DFT results

With r²SCAN shifted to the HSE06 gap, we obtain for CsNpF₈ (P4/nmm, #129) a no(589 nm) of 1.93 and a c-axis refractive index at 589 nm of 1.92.
With r²SCAN+rVV10 shifted to the HSE06 gap, we obtain for MoTe₂ (molybdenum ditelluride) (P-6m2, #187) a no(589 nm) of 5.07 and a c-axis refractive index at 589 nm of 4.18. Experimentally, MoTe2 (2H, P63/mmc) has a refractive index of 4.84 (at 1550 nm, in the basal plane, spectroscopic ellipsometry) and a refractive index of 3.3 (at 1550 nm, along c, spectroscopic ellipsometry).